According to MACE-MPA-0 (machine-learned potential), Zr8Ru3Zn (space group P4/mmm) has a V/N of 19.5 A^3/atom. At the DFT-PBEsol level, ZrNiGe4 (space group P4/mmm) shows a V/N of 17.4 A^3/atom. According to r2SCAN+SOC, PtAl4Ga (space group P4/mmm) has a V/N of 17.6 A^3/atom. According to DFT-PBEsol, LuNiIn2 (space group Cmcm) (-1.2% equibiaxial strain in (001)) has a V/N of 19.3 A^3/atom. At the GFN1-xTB (tight binding) level, In4GaP4As (space group R3m) shows a V/N of 25.8 A^3/atom. In experiments on BaMg2 (P63/mmc), the volume is 34.16 Å³/atom (diffraction). According to DFT-PBEsol, BaMg2 (space group C2/c) has a V/N of 34.4 A^3/atom. At the DFT-PBEsol level, Cs5CoSeO2 (space group P4/mmm) shows a V/N of 35.0 A^3/atom. According to PET-OMat-S (machine-learned potential), TaMnNiRh (space group I-4m2) ([001] axis strained uniaxially by -0.75%) has a V/N of 13.9 A^3/atom. Experiment gives unstrained CuCN2 (Cmcm) a volume of 10.86 Å³/atom (diffraction). At the TM level, copper(II) cyanamide (space group R-3m) ([0001] axis strained uniaxially by -1.5%) shows a V/N of 10.0 A^3/atom. According to PET-OMAD-S (machine-learned potential), NbMo15 (space group Pm-3m) has a V/N of 15.5 A^3/atom. As measured, HfCo2Sn (Fm-3m) has a volume of 15.03 Å³/atom (diffraction). At the PET-OMat-S (machine-learned potential) level, HfCo2Sn (space group P4/mmm) shows a V/N of 15.7 A^3/atom. At the SevenNet-l3i5 (machine-learned potential) level, PdSn3P4 (space group I-42m) shows a V/N of 24.9 A^3/atom. According to EAM (force field), Ni2Cu3Pt3Al2 (space group Pm) (remark: doubtful: it relaxed to a cell whose proportions differ from the given one's by over 8%) has a V/N of 12.9 A^3/atom. According to DFT-r2SCAN, CaAu5Si2 (space group Immm) (-0.5% uniaxial strain along [010]) has a V/N of 19.0 A^3/atom. In experiments on Sr2NiWO6 (I4/m), the volume is 12.22 Å³/atom (diffraction). According to SevenNet-l3i5 (machine-learned potential), tetragonal strontium nickel tungstate has a V/N of 12.8 A^3/atom. At the DFT-PBEsol level, Ca4Au4AsPBi2 (space group P3m1) shows a V/N of 22.9 A^3/atom. According to DFT (LDA), In5SbAs4 (space group I4/mmm) has a V/N of 23.3 A^3/atom. According to DFT-PBEsol, Ru3RhCo6 (space group P3m1) ([1-100] axis strained uniaxially by +3%) has a V/N of 11.9 A^3/atom. At the r2SCAN+rVV10 level, Cd2CoC10N4O8H14Cl4 (space group P-1) shows a V/N of 11.8 A^3/atom. According to DFT-PBEsol, Ti2Sb (space group Pnma) has a V/N of 18.2 A^3/atom. According to DFT-HSE06, K2PbCd2Te4 (space group C2/m) ([100] axis strained uniaxially by +1%) has a V/N of 36.4 A^3/atom. At the DFT-r2SCAN level, SBN50 (space group P2/m) (+1.2% equibiaxial strain in (100)) shows a V/N of 13.8 A^3/atom. According to EAM (force field), Ta3W3Mo2 (space group Immm) ([001] axis strained uniaxially by -2.4%) has a V/N of 16.4 A^3/atom. At the rev-vdW-DF2 level, HfMo3Se2Te6 (space group P3m1) ([0001] axis strained uniaxially by -1.2%) shows a V/N of 25.0 A^3/atom.